First-principles data

Within HSE06, aluminium monosulfide [P63/mmc] is found to have a calculated smallest direct band-gap energy Eg,dir of 3.17 eV. DyNbO4 [C2/c] was studied in HSE06 (remark: 4f levels left out), where its calculated smallest direct band-gap energy Eg,dir equals 5.38 eV. When it is measured, the band gap is 4.93 eV (monoclinic fergusonite, powder, UV-vis diffuse reflectance). anti-PbCl2-type caesium selenide was studied in r2SCAN+rVV10, where its calculated smallest direct band-gap energy Eg,dir equals 2.53 eV. lithium tungsten oxide-IV [C2/c] was studied in HSE06, where its calculated smallest direct band-gap energy Eg,dir equals 5.34 eV and its calculated electronic band gap Eg with SOC included equals 5.21 eV. Experimentally, Li2WO4 (R-3) has an optical gap of 3.5 eV (indirect allowed Tauc fit, UV-Vis Kubelka-Munk Tauc plot). BaGeTeO6 [P-6c2] was studied in HSE06, where its calculated smallest direct band-gap energy Eg,dir equals 5.26 eV and its calculated electronic band gap Eg with SOC included equals 4.95 eV. Within HSE06, Cd2OS [Pna21] is found to have a calculated smallest direct band-gap energy Eg,dir of 1.65 eV. C6H5O4N2F [P21/c] was studied in HSE06, where its calculated smallest direct band-gap energy Eg,dir equals 4.54 eV. Within HSE06, TiSb3C8N8H20F24 [P1] is found to have a calculated smallest direct band-gap energy Eg,dir of 2.90 eV. ordered MgTe0.5S0.5 [I-42d] was studied in HSEsol, where its calculated smallest direct band-gap energy Eg,dir equals 3.32 eV, its calculated electronic band gap Eg with SOC included equals 3.19 eV, its volumetric mass density equals 3.18 g/cc and its energy above the lowest-energy combination of other phases equals 58 meV atom⁻¹. NbGa4Mg3Ag8F28 [P1] was studied in HSE06, where its calculated smallest direct band-gap energy Eg,dir equals 2.45 eV. Ga2BaAs2 [P21/c] was studied in HSE06, where its calculated smallest direct band-gap energy Eg,dir equals 1.83 eV and its calculated electronic band gap Eg with SOC included equals 1.67 eV. Ge2N3H [Cmc21] was studied in HSE06, where its calculated smallest direct band-gap energy Eg,dir equals 4.75 eV. orthorhombic iron disilicide was studied in HSE06, where its calculated smallest direct band-gap energy Eg,dir equals 1.70 eV. When it is measured, the smallest direct gap is 0.87 eV (β, 298 K, optical measurements). β-moly disilicide was studied in r2SCAN, where its calculated smallest direct band-gap energy Eg,dir equals 0.70 eV. Within HSE06, Ag2CaTe2 [P-3m1] is found to have a calculated smallest direct band-gap energy Eg,dir of 1.83 eV and a calculated electronic band gap Eg with SOC included of 1.56 eV. Within HSE06, NbTiBiO6 [Pna21] is found to have a calculated smallest direct band-gap energy Eg,dir of 3.70 eV and a calculated electronic band gap Eg with SOC included of 3.57 eV. Within HSE06, GaBiO3 [R3m] is found to have a calculated smallest direct band-gap energy Eg,dir of 4.58 eV and a calculated electronic band gap Eg with SOC included of 4.00 eV. Within HSE06, senarmontite (diantimony trioxide) is found to have a calculated smallest direct band-gap energy Eg,dir of 4.51 eV. When Sb2O3 (orthorhombic, Pccn) is measured, the optical gap is 3.3 eV. CClF3 [Cmc21] was studied in HSE06, where its calculated smallest direct band-gap energy Eg,dir equals 8.40 eV. Within HSE06, Cu2MgSiSe4 [Pmn21] is found to have a calculated smallest direct band-gap energy Eg,dir of 2.11 eV. Within HSE06, AlH3 [Pnnm] is found to have a calculated smallest direct band-gap energy Eg,dir of 4.53 eV, a volumetric mass density of 1.31 g/cc and an energy above the lowest-energy combination of other phases of 13 meV atom⁻¹. As measured, AlH3 (R-3c) has an optical gap of 3.72 eV (powder, UV-vis diffuse reflectance absorption edge) and a density of 1.48 g/cm³. CaC2-III [C2/m] was studied in HSE06, where its calculated smallest direct band-gap energy Eg,dir equals 4.11 eV. MgZn4O5 [P3m1] was studied in HSE06, where its calculated smallest direct band-gap energy Eg,dir equals 2.71 eV, its volumetric mass density equals 5.10 g/cc and its energy above the lowest-energy combination of other phases equals 17 meV atom⁻¹. In experiments on Zn0.8Mg0.2O (alloy, Fm-3m), the smallest direct gap is 4.73 eV (film, abstract says band gap). Within HSE06, RhSc3O6 [R-3] is found to have a calculated smallest direct band-gap energy Eg,dir of 3.85 eV and a calculated electronic band gap Eg with SOC included of 3.84 eV. Within HSE06, thallium magnesium trifluoride [P63/mmc] is found to have a calculated smallest direct band-gap energy Eg,dir of 5.85 eV. Sr3Al2O6 [R3c] was studied in HSE06, where its calculated smallest direct band-gap energy Eg,dir equals 5.15 eV and its calculated electronic band gap Eg with SOC included equals 5.15 eV. In the lab, Sr3Al2O6 (Pa-3) shows a band gap of 6.3 eV. Within HSE06, GaEr3S6 [Cmc21] (remark: 4f levels left out) is found to have a calculated smallest direct band-gap energy Eg,dir of 3.10 eV and a calculated electronic band gap Eg with SOC included of 3.07 eV. Measurements on it find a band gap of 3.08 eV (powder, optical absorption edge). YCrB2O6 [R-3] was studied in HSE06, where its calculated smallest direct band-gap energy Eg,dir equals 5.16 eV and its calculated electronic band gap Eg with SOC included equals 5.16 eV. Dy2Te4SO14 [P-1] was studied in HSE06+D3 (remark: 4f levels left out), where its calculated smallest direct band-gap energy Eg,dir equals 4.95 eV and its calculated electronic band gap Eg with SOC included equals 4.87 eV. NiMgSi2O6 [C2/c] was studied in HSE06, where its calculated smallest direct band-gap energy Eg,dir equals 6.08 eV. Within HSE06, Ga4CdAs4S [R3m] is found to have a calculated smallest direct band-gap energy Eg,dir of 1.23 eV and a calculated electronic band gap Eg with SOC included of 1.12 eV. Ga2SrTe4 [Cccm] was studied in HSEsol, where its calculated smallest direct band-gap energy Eg,dir equals 1.19 eV, its calculated electronic band gap Eg with SOC included equals 0.81 eV, its volumetric mass density equals 5.44 g/cc and its energy above the lowest-energy combination of other phases equals -32 meV atom⁻¹. Measurements on Ga2SrTe4 (I4/mcm) find a band gap of 0.93 eV (powder, 295 K, diffuse reflectance).